1. tetragonal NbZrO4 in No. 123, sheared by +1.12% between the [110] and [001] axes: r²SCAN density of electronic states g(E) within roughly 0.2 eV on either side of the Fermi level 0.736 states/eV per atom
2. Bi2Sb2SeS2Te3, 2D slab: r²SCAN EA 4.70 eV
3. trigonal In4AsSb3 in No. 156: PBE formation enthalpy -0.13 eV atom⁻¹
4. tetragonal AlInSb2 in No. 122, under biaxial strain of +3% in the (001) plane: PET-MAD-S 1.6+D3(BJ) (machine-learned potential) average volume per atom 32.3 A^3/atom
5. monoclinic AlAg3Co2 in No. 10, fixed Co2Ag3Cu cell: PBE calculated Eg 0.00 eV
6. cubic SmS in No. 225: PBEsol lattice parameter a 5.688 Å, ρ_calc 6.584 g/cc, mean NN distance 2.844 Å [experimental value: a = 5.967 Å (rock salt (NaCl type), black phase, 300 K, x-ray diffraction), density 5.69 g/cm³]
7. cubic HgCd3Te4 in No. 215, under biaxial strain of +2% in the (001) plane: PBE calculated Eg 0.29 eV [experimental value: Cd0.75Hg0.25Te (alloy, F-43m): optical gap 1.03 eV (film, electrodeposited, annealed at 300 C, optical absorption)]
8. tetragonal Fe2KAs2 in No. 139, -4.5% strain along the [110] axis, no transverse cell relaxation: PBE density of electronic states g(E) within roughly 0.2 eV on either side of the Fermi level 0.748 states/eV per atom, spin polarization near the Fermi level -51.73 %, max. atomic spin moment ms 1.027 Bohr magnetons, E(ε) − E(0) 15.40 meV atom⁻¹, applied uniaxial stress (σ > 0 for tension) -5.481 GPa
9. rock-salt ZrN in No. 225: BLYP density of electronic states g(E) within roughly 0.2 eV on either side of the Fermi level 0.359 states/eV per atom, average electron speed at the Fermi level 9.622 10⁵ m/s
10. CsCl-type RhTi: PBEsol average volume per atom 14.5 A^3/atom [experimental value: RhTi (P4/mmm): volume 14.95 Å³/atom (diffraction)]
11. tetragonal NiSe in No. 131, +3% strain along the [001] axis, no transverse cell relaxation: LDA+SOC average electron speed at the Fermi level 1.825 10⁵ m/s
12. tetragonal Bi2ZnO6 in No. 136: PBE lattice parameter a 4.939 Å, cell parameter along the c axis 9.952 Å, ρ_calc 7.925 g/cc, mean NN distance 2.118 Å [experimental value: a = 4.839, c = 9.742 Å (powder)]
13. zinc-blende SiGe: RPBE calculated Eg 0.77 eV [experimental value: Si0.5Ge0.5 (alloy, amorphous): optical gap 1.43 eV (film, hydrogenated a-Si,Ge:H, about 50 at.% Ge, magnetron sputtered, Tauc plot)]
14. wurtzite CdTe, pressurized to 1 GPa: vdW-DF-cx calculated min. direct gap 0.898 eV [experimental value: CdTe (P63mc): band gap 1.47 eV (film, UV-Vis absorption)]
15. wurtzite InAs, under uniaxial strain of +2% in the [1-100] direction: GFN1-xTB (tight binding) (remark: without LO-TO splitting) top zone-centre optical mode 230 cm^-1 [experimental value: InAs (P63mc): highest zone-centre phonon 217.2 cm⁻¹ (nanostructure, 78 K, Raman scattering)]
16. rhombohedral Li7NaO4 in No. 166: LDA (remark: doubtful: it includes the strain energy of another functional's geometry) formation enthalpy -1.71 eV atom⁻¹
17. rhombohedral Hg5Se2Te3 in No. 160: PBEsol average volume per atom 32.3 A^3/atom
18. trigonal AlGaN2 in No. 156, under biaxial strain of +1% in the (0001) plane: PBEsol lowest optical-branch frequency at the BZ center (negative for an imaginary mode) 183.1 cm^-1
19. trigonal GeScSb3S7 in No. 156, under uniaxial strain of -1% in the [0001] direction: rVV10 average volume per atom 23.6 A^3/atom
20. rhombohedral KCsCl2 in No. 166, pressurized to 4 GPa: LDA calculated Eg 4.95 eV
21. rhombohedral CdPb3S4 in No. 166: PBEsol average volume per atom 24.1 A^3/atom
22. monoclinic AlGa5N6 in No. 8, under biaxial strain of +1.5% in the (100) plane: PBE harmonic average of the effective mass of holes over crystal directions 0.450 m_0, E(ε) − E(0) 5.718 meV atom⁻¹, average in-plane normal stress (+ tensile, − compressive) 5.302 GPa
23. hexagonal VZrCo6Ge5 in No. 187: PBEsol density of electronic states g(E) within roughly 0.4 eV on either side of the Fermi level 0.786 states/eV per atom
24. rhombohedral Al2Zr5C3 in No. 166, under uniaxial strain of -2.4% in the [0001] direction: PET-OMAD-S (machine-learned potential) E(ε) − E(0) 5.154 meV atom⁻¹, applied uniaxial stress (σ > 0 for tension) -4.508 GPa